Crystal & Space group & System & Functional & Remark & Result & observed \\
\hline
LaAgCdSb2 & P3m1, No. 156 & pressure: 4 GPa & LDA & - & lowest ω_opt(Γ) (< 0 if imaginary) 48.26 cm⁻¹ & - \\
SnGeSiO6 & P312, No. 149 & - & PBEsol & - & Voigt–Reuss–Hill shear modulus 131.5 GPa; modulus of elasticity (Hill average) 331.0 GPa; single-crystal elastic constant C11 435.2 GPa; single-crystal elastic constant C12 161.3 GPa; single-crystal elastic constant C13 136.7 GPa & - \\
scheelite lutetium niobate & I41/a, No. 88 & under biaxial strain of +1% in the (001) plane, other dimensions fixed & r2SCAN & - & E_strain 3.056 meV/atom; half-trace of the in-plane stress tensor (compression negative) 4.010 GPa & - \\
Y2RuNi3 & R-3m, No. 166 & - & revTPSS & - & E_f -0.34 eV per atom & - \\
BaCuAs2 & Cmcm & -0.5% biaxial strain in the (001) plane & HSE12 & - & calculated electronic band gap 0.00 eV & - \\
Fr2Li3I5 & C2/m, No. 12 & - & SOGGA & - & m_e* 0.29 m_0 & - \\
wurtzite zinc oxide & - & under biaxial strain of -2.25% in the (10-10) plane & r2SCAN & without LO-TO splitting & top zone-centre optical mode 551 cm⁻¹ & unstrained ZnO (P63mc): highest zone-centre phonon 551.7 cm⁻¹ (single crystal, 10 K, inelastic neutron scattering) \\
SrNi & P63/mmc, No. 194 & - & HSE06 & - & Voigt–Reuss–Hill shear modulus 20.19 GPa; modulus of elasticity (Hill average) 52.00 GPa; single-crystal elastic constant C11 63.78 GPa; single-crystal elastic constant C12 26.68 GPa; single-crystal elastic constant C13 26.13 GPa; single-crystal elastic constant C33 84.99 GPa & - \\
Ti3RuAg4 & P4/mmm, No. 123 & - & LDA (VWN) & - & electronic density of states near the Fermi level (within about 0.2 eV) 0.886 states/eV per atom; electron spin polarization in an energy window around E_F 2.06 %; largest atomic spin magnetic moment 0.469 Bohr magnetons & - \\
K6PbGeSe6 & Cm, No. 8 & - & HSE06 & - & calculated electronic band gap 1.95 eV & - \\
TaMoCo2 & Cmmm, No. 65 & - & AM05 & doubtful: it includes the strain energy of another functional's geometry & E_f -0.05 eV per atom & - \\
AuAlS2 & C2/c, No. 15 & under biaxial strain of +0.75% in the (001) plane & PET-OMat-S (machine-learned potential) & - & E_strain 0.798 meV/atom; half-trace of the in-plane stress tensor (compression negative) 0.891 GPa & - \\
Ti4CN3 & P2/m, No. 10 & - & MACE-MPA-0 (machine-learned potential) & - & E_f -1.50 eV per atom & - \\
CaLuS2 & R-3m, No. 166 & - & PBEsol & - & volume 20.2 Å³ per atom & - \\
ordered CuGaS0.5Te1.5 & C2, No. 5 & under biaxial strain of +2% in the (001) plane & PBEsol & without LO-TO splitting & top zone-centre optical mode 289 cm⁻¹ & - \\
BaTiV2O8 & P-3m1, No. 164 & - & PET-OMat-S (machine-learned potential) & - & single-crystal elastic constant C44 27.01 GPa; ν_H 0.302; longitudinal sound speed in the polycrystalline material 5.501 km s⁻¹; shear sound speed (polycrystalline) 2.929 km s⁻¹; θ_D^el 384.1 K & - \\
V3Ni2 & I4/mmm, No. 139 & uniaxial strain ∥ [001]: +1% & PBEsol & - & lowest ω_opt(Γ) (< 0 if imaginary) 116.0 cm⁻¹ & - \\
hafnium trisulfide & P21/m, No. 11 & +5.4% shear, axes [100] and [010] & r2SCAN+D3(BJ) & - & lowest ω_opt(Γ) (< 0 if imaginary) 71.60 cm⁻¹ & - \\
CdSiS3 & R-3, No. 148 & - & r2SCAN+D3(BJ) & without LO-TO splitting & top zone-centre optical mode 456 cm⁻¹ & - \\
hafnium diselenide & P63mc, No. 186 & - & optB88-vdW & without LO-TO splitting & top zone-centre optical mode 222 cm⁻¹ & - \\
ordered GaP0.25As0.5Sb0.25 & I-4, No. 82 & - & GFN1-xTB (tight binding) & - & volume 24.7 Å³ per atom & - \\
ordered PbCdSe1.5Te0.5 & Pm, No. 6 & - & MVS & - & calculated electronic band gap 1.20 eV & - \\
dimolybdenum nitride & Pmmn, No. 59 & - & SevenNet-0 (machine-learned potential) & - & volume 12.2 Å³ per atom & Mo2N (I41/amd): volume 11.76 Å³/atom (diffraction) \\
ordered KBeP0.5As0.5 & P-6m2, No. 187 & - & PET-OMat-S (machine-learned potential) & - & E_f -0.41 eV per atom & - \\